Calculated properties

r²SCAN+rVV10//rev-vdW-DF2 run on IrSi (Pnma), (102) surface, outer planes as cut: Ir/Ir/Si/Ir at depths of 0.0/0.5/1.1/1.4 Å, axes: 5.6 × 3.3 × 6.3 Å (remark: not checked against measurements) finished: E_vac − EF = 4.73 eV [experimental value: IrSi (Pnma): work function 5.08 eV (photoemission in UHV)]
transition-state theory on ωB97M-V//r²SCAN+rVV10 run on amorphous SiO2 film surface with an areal OH density of 4.1/nm², reaction O-[C2H6ClSi]* + HfCl4 → O-HfCl3* + [C2H6ClSi]Cl at a full inhibitor layer of dichlorodimethylsilane (bound by SiMe2Cl2 + H* → SiC2H6Cl* + HCl; 2.8 per nm²), 10 Pa gas pressure, 1.45 nm² cell (remark: not checked against measurements; one patch of a glass that a learned potential made; the slab has a lower form; with estimated vibrations) finished: log10 of the site-normalised net rate (s⁻¹) at 150 °C, parallel reactions not considered = -15.6, log10 of the site-normalised net rate (s⁻¹) at 250 °C, parallel reactions not considered = -12.8, log10 of the site-normalised net rate (s⁻¹) at 350 °C, parallel reactions not considered = -10.9
r²SCAN-D4//ωB97X-D3(BJ) run on ligand redistribution MoI4(g) + BH3(g) → MoHI3(g) + BH2I(g) (remark: not checked against measurements) finished: 298 K reaction enthalpy = 55.2 kJ mol⁻¹
PBEsol ΔSCF on r²SCAN+rVV10 geometries run on Ir(111), with a quarter layer of O in fcc hollows (2×2), C atom (bonded to 3 H and C; 3.7 Å above the adsorbate-free surface's top heavy atom) of intact adsorbed Ru(EtCp)2, coverage 0.98 per nm² (remark: its lab check passed, but had no case like this; partly dissociated, with a bond stretched by over 18%; the hole is probably overscreened in this small cell) finished: BE(C 1s) relative to the Fermi edge with single-line experimental calibration = 285.33 eV
optB88-vdW//rev-vdW-DF2 run on reaction Ru(cymene)(chd)* → Ru(cyclo[C(CH(CH3)2)CHCHC(CH2)CHCH])(chd)* + H* on Ru(0001) precovered with 0.6 cymene per nm², 1.59 nm² cell, chd: 1,3-cyclohexadiene, cymene: p-cymene (remark: the same calculation in rev-vdW-DF2 missed its lab check on clean surfaces' barriers; any barrier to entering the layer is left out) finished: apparent activation energy relative to the gas-phase reactant = -1.03 eV
HSE06 run on HfCo6Ge6 (P6/mmm), r2SCAN structure finished: ballistic-limit conductance per cross-sectional area, current crossing the (0001) plane = 0.682 ×10¹⁵ S/m², ballistic-limit conductance per cross-sectional area, current crossing the (10-10) plane = 0.294 ×10¹⁵ S/m², ballistic-limit conductance per cross-sectional area, current crossing the (11-20) plane = 0.302 ×10¹⁵ S/m², ballistic-limit conductance per cross-sectional area, current crossing the (10-11) plane = 0.431 ×10¹⁵ S/m²
HSE06 (relaxed in HSE06) run on O_i in amorphous InGaZnO4 with a low mass density of 5.24 g/cm³, site-averaged value (remark: a learned potential made the glass; not checked against measurements, and a related check on crystals missed; the RPA puts such levels lower in energy) finished: Ec − ε(0/2−) = 1.11 eV
HSE06 (partly with r²SCAN force constants) + T-matrix and Boltzmann transport run on zinc-blende AlP (F-43m, No. 216), cobalt substituting for aluminum (CoAl), charge state -1, 3 unpaired electrons, free-carrier scattering neglected, defect concentration 1 × 10²⁰ cm⁻³ (remark: the same calculation in r2SCAN missed its lab check on dopants that give free carriers; leaves out scattering by the defect's spin or reorientation) finished: mean rate of pure mass-difference scattering of phonons by defects at 1 THz = 0.051 ns⁻¹, mean rate of pure mass-difference scattering of phonons by defects at 1.5 THz = 0.32 ns⁻¹, mean rate of pure mass-difference scattering of phonons by defects at 2 THz = 1.4 ns⁻¹, mean rate of pure mass-difference scattering of phonons by defects at 3 THz = 25 ns⁻¹, mean rate of pure mass-difference scattering of phonons by defects at 4 THz = 51 ns⁻¹, mean rate of pure mass-difference scattering of phonons by defects at 6 THz = 28 ns⁻¹